monoclinic AgIr3S6 (space group C2/m, monoclinic) was studied in HSE06 hybrid DFT, where its volume equals 19 Å³ per atom.
orthorhombic Zn9Ga4Te11 (space group Pmm2, orthorhombic) was studied in r2SCAN+rVV10, where its volume equals 28 Å³ per atom.
Within r2SCAN meta-GGA, trigonal Th2CF2 (space group P-3m1, trigonal) is found to have a volume of 17 Å³ per atom.
Bi2Fe4O9 (space group Pbam) was studied in r2SCAN+U, where its volume equals 14 Å³ per atom. When it is measured, the volume is 13.43 Å³/atom (diffraction).
rhombohedral NaTi2SbO6 (space group R3, rhombohedral) was studied in r2SCAN meta-GGA, where its volume equals 12 Å³ per atom.
cubic ScZr3Ru4 (space group Im-3m, cubic) was studied in r2SCAN meta-GGA, where its volume equals 17 Å³ per atom.
monoclinic Cs3LuHf2Ge3TeO16 (space group Cm, monoclinic) was studied in r2SCANh, where its volume equals 21 Å³ per atom.
orthorhombic GaAl2P3 (space group Amm2, orthorhombic) was studied in r2SCAN meta-GGA, where its volume equals 21 Å³ per atom.
Within optB86b-vdW, trigonal InSbSeS2 (space group P3m1, trigonal) is found to have a volume of 25 Å³ per atom.
Within r2SCAN meta-GGA, Sn3Ta4O13 (space group R3) is found to have a volume of 15 Å³ per atom.
Sc4ZrAu5 (space group C2/m) was studied in revTPSS, where its volume equals 19 Å³ per atom.
Within r2SCAN meta-GGA, Ti2Nb5B (space group Cmcm) is found to have a volume of 16 Å³ per atom.